Simulation summary

Compound; Space group; System; Method; Remark; Result; observed
Zr3CN2; P-3m1, trigonal; neutral B interstitial defect (B_i), relative to the pure elements, supercell of 24 atoms; GGA-PBEsol; -; E_f 3.3 eV; -
TiSiO4 (titanium orthosilicate); F-43m, cubic; neutral Ti vacancy defect (Vac_Ti), relative to the pure elements, supercell of 24 atoms; GGA-PBEsol; -; E_f 17.3 eV; -
InGa2AlO6; R3, rhombohedral; -; MACE-MPA-0 (machine-learned potential); -; volume 10 Å3/atom; -
CoTe2 (cobalt ditelluride); Pnnm, orthorhombic; Ni atom occupying a Co lattice site (Ni_Co), 1 in every 8 substituted; AM05; -; electronic density of states near the Fermi level (within about 0.4 eV) 0.711 states/eV per atom; -
(010)-oriented RbBSe3 surface; P21/c, monoclinic; 18.4-Å-thick slab; GGA-PBE; -; computed minimum direct energy gap 1.777 eV; -
InGaAlAs3; P1, triclinic; neutral Al on the Ga site (Al_Ga) (site 2 of 2), relative to the pure elements, supercell of 24 atoms; PET-OMat-S+D3(BJ) (machine-learned potential); -; E_f -0.2 eV; -
W7Mo; P-4m2, tetragonal; neutral W on the Mo site (W_Mo), Mo-rich environment, 32 atoms per supercell; LDA; doubtful: it includes the strain energy of another functional's geometry; E_f -0.1 eV; -
(001)-oriented rock-salt gadolinium nitride surface; -; 9.8-Å-thick slab; GGA-PBEsol; -; "electronic density of states near the Fermi level (within about 0.2 eV) 0.023 states/eV per atom; spin polarization ratio near the Fermi energy 55.15 %; maximum site-projected spin moment 6.805 Bohr magnetons"; -
YAl2Sc4N7; C2/m, monoclinic; -; PET-OMAD-S (machine-learned potential); -; formation energy -1.7 eV/atom; -
ZrTi3N4; C2/m, monoclinic; -; GGA-PBE; -; electronic density of states near the Fermi level (within about 0.4 eV) 0.405 states/eV per atom; -
WTe2; Pmn21; sheet, 1 layer; GGA-PBEsol; -; work function φ 4.3 eV; WTe2 (Pmn21): work function = 4.9 eV ((001) face, laser ARPES)
metacinnabar (mercury sulfide); -; (110) face, 4.2-Å-thick slab; HSE; -; computed minimum direct energy gap 2.075 eV; HgS (F-43m): optical gap = 0.54 eV (film, absorption edge from transmission and reflection)